Computed values

Q: What does r2SCAN+D3 give for 2H-MoSe2 (space group P63/mmc) (remark: of the electrons alone, at long wavelengths)?
A: The refractive index is 3.61 and the birefringence is 1.37.
In experiments on it, the refractive index is 4.22 and the size of the birefringence is 1.44 (layered, uniaxial, at 1550 nm, optically negative, spectroscopic ellipsometry).

Task: estimate the r2SCAN+D4 result for ferroelectric LiNbO3 (space group R3c).
Answer: lattice constant a 5.121 Å and lattice constant c 13.851 Å
Measurements on LiNbO3 (R3c) find a = 5.148, c = 13.863 Å (hexagonal axes).

Task: estimate the optB86b-vdW result for rocksalt KBr (remark: without LO-TO splitting).
Answer: highest zone-center phonon frequency 120 cm⁻¹
Measurements on KBr (Fm-3m) find a highest zone-centre phonon of 115 cm⁻¹ (film, far-infrared transmission).

Q: What does PBEsol give for GaSb?
A: The longitudinal speed of sound is 4.09 km/s, the transverse speed of sound is 2.37 km/s and the Debye temperature is 255 K.
Experiment gives it a longitudinal speed of sound of 4.3 km/s, a transverse speed of sound of 2.52 km/s and a Debye temperature of 266 K (referred to 0 K).